First-principles data

Pb5Si3 [Cm], on the lattice of Sn5Si3 by r2SCAN meta-GGA → calculated energy band gap 0.00 eV
Mo3S3Se2Te [P3m1], +1.6% uniaxial strain along [1-100], other dimensions held by r2SCAN+rVV10 → calculated energy band gap 0.00 eV
Zr6PdSb [Pm-3] by HSE06 hybrid DFT → calculated energy band gap 0.00 eV
Sc3OsRuAu [I4/mmm] by HSE06 hybrid DFT → calculated energy band gap 0.00 eV
MgGa2SiN4 [I-42m], +3% biaxial strain in the (001) plane, other dimensions held by r2SCAN0 → calculated energy band gap 4.65 eV
Cu2SnTe3 [Imm2], +3% biaxial strain in the (010) plane by HSE06 hybrid DFT (remark: doubtful) → calculated energy band gap 0.21 eV
LaAu4Sb [F-43m] by mBEEF → calculated energy band gap 0.00 eV
ordered Mg0.4Cd0.4Hg0.2Te [R3m], at 4.5 GPa by r2SCAN+rVV10+SOC → calculated energy band gap 0.92 eV
PtAu [P4/nmm], 2 + 2 superlattice by DFT-LDA → calculated energy band gap 0.00 eV; vs experiment: Au0.5Pt0.5 (alloy): band gap 0 eV (metallic, no gap)
CoNiFe [Imm2] by DFT (PBEsol) → calculated energy band gap 0.00 eV
ZnTiIrGa [F-43m], on the lattice of MgTiIrGa by HSE03 → calculated energy band gap 0.50 eV
Sr2CdO2ClBr [I4mm] by HSE06 hybrid DFT → calculated energy band gap 2.30 eV
IrPtSi2 [Pmn2_1] by HSE06 hybrid DFT → calculated energy band gap 0.00 eV
As2O3 [P31c] by HISS → calculated energy band gap 4.66 eV; vs experiment: As2O3 (phase not stated): band gap 4.0 eV
NaYS2 [R-3m] by HSE06 hybrid DFT → calculated energy band gap 3.26 eV; vs experiment: NaYS2 (R-3m): optical gap 4.01 eV (at room temperature, from photoluminescence excitation spectra, on an Eu-doped single crystal)
α-YSF by vdW-DF-cx → calculated energy band gap 1.21 eV
Y3ZrO [Pm-3m] by DFT (PBEsol) → calculated energy band gap 0.00 eV
ordered PbSnSeTe0.5S0.5 [Cm], +1.6% uniaxial strain along [010], other dimensions held by HSE06 hybrid DFT → calculated energy band gap 0.60 eV
CdMg3Te4 [R3m] by BEEF-vdW → calculated energy band gap 1.57 eV; vs experiment: CdMg3Te4 (alloy, F-43m): band gap 2.8 eV (film)
ordered In0.25Ga0.75P0.5As0.5 [R3m] by HISS → calculated energy band gap 1.46 eV
NiGe [P6/mmm] by optPBE-vdW → calculated energy band gap 0.00 eV
orthorhombic SiS2 [Ibam] by DD-r2SCANH → calculated energy band gap 4.82 eV
ordered K0.75Na0.25Cl [Cmmm] by HSE06 hybrid DFT → calculated energy band gap 6.39 eV
MgS2 [Pa-3], +2% biaxial strain in the (001) plane by HSE06 hybrid DFT → calculated energy band gap 3.58 eV
CdIn2S4 [I-42m] by HSE06 hybrid DFT → calculated energy band gap 2.36 eV; vs experiment: CdIn2S4 (Fd-3m): band gap 2.35 eV (single crystal, room-temperature optical absorption)
Mg3RhGa2 [Immm], +1% uniaxial strain along [100] by r2SCAN meta-GGA → calculated energy band gap 0.00 eV
wurtzite BP, +2% uniaxial strain along [11-20] by HSE06 hybrid DFT → calculated energy band gap 1.61 eV; vs experiment: unstrained BP (F-43m): band gap 2.2 eV (powder, optical spectroscopy)
Rh3Al [P4/mbm], on the lattice of Pd3Al by HSE12s → calculated energy band gap 0.00 eV
MgZn2S3 [P3m1], +0.5% biaxial strain in the (0001) plane by HSE06 hybrid DFT → calculated energy band gap 3.40 eV
theta-Al2O3 [C2/m] by M05-2X → calculated energy band gap 10.24 eV; vs experiment: band gap 7.4 eV (θ)
GeS2 [I-42d], at 4 GPa by evGW@r2SCAN → calculated energy band gap 3.94 eV; vs experiment: GeS2 (phase not stated) at ambient pressure: band gap 3.4 eV
RuCu5 [R32] by r2SCAN meta-GGA → calculated energy band gap 0.00 eV